SnLi8 (I4/mmm) was studied in DFT-r2SCAN, where its volume equals 19 Å³/atom. Hg3Zn3S2Se4 (Cm) was studied in DFT-PBEsol, where its volume equals 24 Å³/atom. zinc germanium diarsenide (Fdd2) was studied in DFT-PBEsol, where its volume equals 22 Å³/atom. As measured, ZnGeAs2 (I-42d) has a volume of 22.40 Å³/atom (diffraction). Within MACE-MPA-0 (machine-learned potential), LiYBaS3 (P2_1/m) is found to have a volume of 25 Å³/atom. Within EAM (force field), Ni2Ag2Cu3Al3 (Cm) is found to have a volume of 15 Å³/atom. Within DFT-HSE06, GaCo2PtSc4 (R-3m) is found to have a volume of 17 Å³/atom. Within HSE06+D3, C6H4BBrO2 (C2/c) is found to have a volume of 12 Å³/atom. Experimentally, it has a volume of 12.09 Å³/atom (120 K, diffraction). ordered Ga0.875Al0.125N (Cm) was studied in GFN1-xTB (tight binding), where its volume equals 13 Å³/atom. Within DFT-r2SCAN, LiPbSeF (P4/nmm) is found to have a volume of 19 Å³/atom. Within DFT-r2SCAN, diantimony tritelluride (I4_1md) (remark: doubtful: it relaxed to a cell whose proportions differ from the given one's by over 8%) is found to have a volume of 41 Å³/atom. Measurements on Sb2Te3 (R-3m) find a volume of 31.24 Å³/atom (diffraction). Within DFT-PBEsol, Ag2SiSe3 (P2_1/c) is found to have a volume of 23 Å³/atom. Within r2SCAN+D3(BJ), C5H10N2O6 (P2_1) (at 4 GPa) is found to have a volume of 7 Å³/atom. In experiments on C5H10N2O6 (P21) at ambient pressure, the volume is 9.01 Å³/atom (80 K, diffraction). MnCuO2 (P-1) (+2% uniaxial strain along [100]) was studied in DFT-HSE06, where its volume equals 12 Å³/atom. When unstrained MnCuO2 (C2/m) is measured, the volume is 11.38 Å³/atom (diffraction). RhAuRb2F6 (Fm-3m) was studied in DFT-PBEsol, where its volume equals 16 Å³/atom. Ir4AgPt2Ru (R-3m) was studied in DFT-PBEsol, where its volume equals 15 Å³/atom. Within r2SCAN+rVV10, Sn5Te7 (P-3m1) is found to have a volume of 32 Å³/atom.